{"compound": "SrCaO2", "space_group": "P-6m2", "method": "GW (G0W0@PBE)", "calculated minimum direct band gap [eV]": 4.856}
{"compound": "orthorhombic B4N3As", "space_group": "Imm2, no. 44", "method": "PBE+D3(BJ)", "formation energy per atom [eV atom⁻¹]": -0.22}
{"compound": "cuprite Cu2O", "experiment": "band gap 2.1 eV (direct)", "method": "DFT-PBEsol", "calculated energy gap [eV]": 0.53}
{"compound": "hexagonal NbScN2I2", "space_group": "P-6m2, no. 187", "system": "-1% uniaxial strain parallel to [0001]", "method": "PBE+D3(BJ)", "mean density of states in a window of roughly ±0.2 eV centred on EF [states/eV per atom]": 0.593, "energy relative to the unstrained structure [meV atom⁻¹]": 0.389, "uniaxial stress σ (positive in tension) [GPa]": -0.588}
{"compound": "ScZnGe", "space_group": "P-62m", "method": "vdW-DF-C09", "mean density of states in a window of roughly ±0.2 eV centred on EF [states/eV per atom]": 0.790, "GH [GPa]": 39.52, "E_Hill [GPa]": 103.6, "single-crystal elastic constant C11 [GPa]": 132.4, "single-crystal elastic constant C12 [GPa]": 71.97, "single-crystal elastic constant C13 [GPa]": 67.43}
{"compound": "monoclinic Ti3TaSi4", "space_group": "Pm, no. 6", "method": "DFT-PBE", "mean distance d_avg of the 7 nearest atoms from the Ta site [Å]": 2.653}
{"compound": "rhombohedral MgSnTe2", "space_group": "R-3m, no. 166", "system": "at 3 GPa", "method": "r²SCAN+D3(BJ)", "remark": "doubtful", "mean density of states in a window of roughly ±0.2 eV centred on EF [states/eV per atom]": 0.048}
{"compound": "cubic ZrBaO3", "space_group": "Pm-3m, no. 221", "system": "+2.25% [001]/[110] shear strain", "method": "DFT-PBE", "me* [m_e]": 0.50}
{"compound": "ordered Cd0.5Zn0.5Cl2", "system": "nanosheet, ε_biax = +1% in plane", "method": "PW91", "ionization energy [eV]": 8.03}
{"compound": "DyEu4Cd24", "space_group": "I-43m", "method": "PBE+U", "lattice constant a [Å]": 11.33}
{"compound": "orthorhombic GaInCu2Se4", "space_group": "Ama2, no. 40", "method": "MACE-MPA-0 (machine-learned potential)", "relative energy vs. I-4 ordering [meV atom⁻¹]": 29.09}
{"compound": "SnS2", "system": "nanosheet, ε_biax = +4% in plane", "method": "DFT-PBEsol", "mean nearest-neighbour (NN) spacing [Å]": 2.607, "thickness excluding van der Waals radii [Å]": 2.842, "distance from tin to the closest atom in its first coordination shell [Å]": 2.607, "longest Sn bond length in the first coordination shell [Å]": 2.607}
{"compound": "orthorhombic FeCdOTe", "space_group": "Cmmm, no. 65", "method": "DFT-PBE", "net magnetic moment μ [μB/atom]": 0.00}
{"compound": "trigonal Ga2Ag2Se3Te", "space_group": "P3m1, no. 156", "method": "DFT (LDA)", "remark": "doubtful: it includes the strain energy of another functional's geometry", "formation energy per atom [eV atom⁻¹]": -0.06}
{"compound": "alpha-AlAgO2", "experiment": "AlAgO2 (P63/mmc): volume 11.09 Å³/atom (diffraction)", "method": "DFT (LDA)", "atomic volume [Å^3/atom]": 10.6}
{"compound": "tetragonal Y2O2Se", "space_group": "I4/mmm, no. 139", "method": "WC", "calculated energy gap [eV]": 2.17}
{"compound": "YAlO3", "space_group": "R32", "method": "DFT-r2SCAN", "me* [m_e]": 0.56}
{"compound": "Ag2TeO3", "space_group": "Pma2", "experiment": "Ag2TeO3 (P21/c): volume 15.13 Å³/atom (diffraction)", "method": "rVV10", "atomic volume [Å^3/atom]": 16.2}
{"compound": "monoclinic Mo4NbTi", "space_group": "P2/m, no. 10", "method": "DFT-r2SCAN", "mean density of states in a window of roughly ±0.2 eV centred on EF [states/eV per atom]": 0.753}
{"compound": "monoclinic ordered GeS0.5Te0.5", "space_group": "Cm, no. 8", "system": "+2% isotropic strain within the (001) plane", "method": "DFT-r2SCAN", "remark": "doubtful", "lattice constant a [Å]": 7.858}
{"compound": "orthorhombic MnLaSi2", "space_group": "Cmcm, no. 63", "experiment": "a = 4.191, b = 17.68, c = 4.073 Å (powder X-ray diffraction, on the paper's own axes)", "method": "DFT-PBEsol", "lattice constant a [Å]": 4.107, "unit-cell edge length b [Å]": 17.52, "c-axis length [Å]": 3.992, "D_calc [g/cc]": 5.782, "mean nearest-neighbour (NN) spacing [Å]": 2.538, "distance from manganese to the closest atom in its first coordination shell [Å]": 2.342}
{"compound": "monoclinic InAgPBr", "space_group": "P2/m, no. 10", "method": "DFT-PBEsol", "distance from bromine to the closest atom in its first coordination shell [Å]": 2.752, "longest Br bond length in the first coordination shell [Å]": 3.167}
{"compound": "hexagonal InS", "space_group": "P63/mmc, no. 194", "system": "lattice fixed to that of InSe", "experiment": "unstrained InS (Pnnm): smallest direct gap 2.45 eV (single crystal, 290 K, electroreflectance)", "method": "LDA (VWN)", "calculated minimum direct band gap [eV]": 0.209}
{"compound": "hexagonal V3Ga3N8", "space_group": "P-6, no. 174", "system": "+2% isotropic strain within the (0001) plane", "method": "DFT-PBEsol", "atomic volume [Å^3/atom]": 13.2}
{"compound": "monoclinic ordered Sn0.125Si0.875C", "space_group": "Pm, no. 6", "method": "DFT-r2SCAN", "me* [m_e]": 0.35}
{"compound": "L1₁-ordered CuPt", "experiment": "a = 2.7, c = 12.9 Å (L1_1 (rhombohedral, ordered)); CuPt (hongshiite, R-3m): density 15.75 g/cm³", "method": "DFT-PBEsol", "lattice constant a [Å]": 2.701, "c-axis length [Å]": 12.73, "D_calc [g/cc]": 16.02, "mean nearest-neighbour (NN) spacing [Å]": 2.634}
{"compound": "monoclinic YLaNa2O4", "space_group": "C2/m, no. 12", "method": "DFT-PBEsol", "atomic volume [Å^3/atom]": 14.9}
{"compound": "BiLiBr4", "system": "nanosheet", "method": "DFT-PBE", "mh* (harmonic average over directions) [m_e]": 1.200}
{"compound": "CdCrF4", "space_group": "I4/mcm", "method": "PET-OMat-S (machine-learned potential)", "lowest Γ-point phonon frequency excluding acoustic modes (imaginary reported as negative) [cm-1]": 72.75}
{"compound": "hexagonal Co3Mn3AsP2", "space_group": "P-62m, no. 189", "method": "DFT-PBE", "net magnetic moment μ [μB/atom]": 1.03}
{"compound": "hexagonal ordered W0.75Mo0.25Se2", "space_group": "P-6m2, no. 187", "method": "rev-vdW-DF2", "calculated energy gap [eV]": 0.88}
{"compound": "rock-salt InN", "experiment": "bulk modulus 163 GPa (rock-salt, high-pressure phase, zero-pressure value, energy-dispersive XRD)", "method": "DFT-r2SCAN", "K0 [GPa]": 189}